| Compound | Symmetry | System | Theory | Result | experimental value |
|---|---|---|---|---|---|
| hexagonal SiSn | P6₃mc, #186 | - | DFT-LDA | transverse elastic wave velocity in the polycrystal 2.925 km/s; Debye characteristic temperature from elastic data 324.6 K | - |
| orthorhombic Pd₂GaSb | Pmn2₁, #31 | - | PET-MAD-S 1.6 (machine-learned potential) | formation enthalpy -0.5 eV/atom | - |
| tetragonal RuRh₂CoAl₄ | P4mm, #99 | -2.25% biaxial strain parallel to (001), zero out-of-plane strain | GGA-PBE | density of electronic states g(E) within roughly 0.2 eV on either side of the Fermi level 0.286 states/eV per atom; E_strained − E_unstrained 19.29 meV/atom; average in-plane stress (tensile positive) -11.31 GPa | - |
| GaAl3PSbAs2 | Amm2 | - | GGA-PBE | formation enthalpy -0.4 eV/atom | - |
| Al3PAsSb | P3m1 | at 4 GPa | PBE+D2 | average electron effective mass 0.33 m₀ | - |
| tetragonal ZnSnO₂ | P4mm, #99 | - | DFT-LDA | volume per atom 16 Å3/atom | - |
| triclinic La₃Y₃TaNbO₁₄ | P1, #1 | - | GGA-PBEsol | hole effective mass (harmonic mean over directions) 1.883 m₀ | - |
| orthorhombic CaPbZrTiO₆ | Pmm2, #25 | - | r²SCAN | calculated band gap 2.7 eV | - |
| Ca2Cu6P5 | I4/mmm | -2% biaxial strain in the (001) plane | GGA-PBE | density of electronic states g(E) within roughly 0.4 eV on either side of the Fermi level 0.224 states/eV per atom; E_strained − E_unstrained 7.248 meV/atom | - |
| rhombohedral InGa₃O₆ | R3, #146 | -1.5% [0001] uniaxial strain | HSE06@PBE | calculated lowest direct bandgap 3.966 eV | In0.5Ga1.5O3 (alloy, monoclinic beta-Ga2O3 type (dominant), C2/m): band gap = 4.55 eV (film) |
| chalcopyrite-type ZnSiP₂ | - | - | PBE0@PBE | calculated band gap 2.6 eV | band gap = 2.07 eV (chalcopyrite, 298 K, pseudodirect, possibly indirect) |
| FeCoPdNi | Pmmm | -1.5% biaxial strain in the (100) plane | EAM (force field) | E_strained − E_unstrained 2.563 meV/atom; average in-plane stress (tensile positive) -2.326 GPa | - |